DFT results

Calculations on tetragonal Pd₂FeTi [No. 139] with HSEsol yield a volume per atom of 14.1 Å³ per atom.

With SevenNet-l3i5 (machine-learned potential), we obtain for rhombohedral Al₃CoTa₂ [No. 166] a volume per atom of 14.7 Å³ per atom.

With SevenNet-l3i5 (machine-learned potential), we obtain for monoclinic Ba₄GeTeIBr [No. 10] a volume per atom of 43.6 Å³ per atom.

Calculations on triclinic In₃TeSeS₂ [No. 2] (60% unlike-species pairs, P-1 ordering) with DFT-PBEsol yield a volume per atom of 24.7 Å³ per atom.

With PET-OMat-S (machine-learned potential), we obtain for In3Ga4NAs6 [R3m] a volume per atom of 24.6 Å³ per atom.

With DFT-PBEsol, we obtain for hexagonal WN [No. 186] (initial structure: wurtzite) a volume per atom of 11.6 Å³ per atom. Measurements on WN (P-6m2) find a volume of 10.23 Å³/atom (diffraction).

Calculations on trigonal Co₈MoNb₂Ta [No. 156] (at p = 2.5 GPa) with PET-OMat-S (machine-learned potential) yield a volume per atom of 12.4 Å³ per atom.

Calculations on monoclinic Sn₄Co₃ [No. 12] (ferromagnetic (010) sheets with alternating magnetization) with DFT-PBEsol yield a volume per atom of 17.2 Å³ per atom.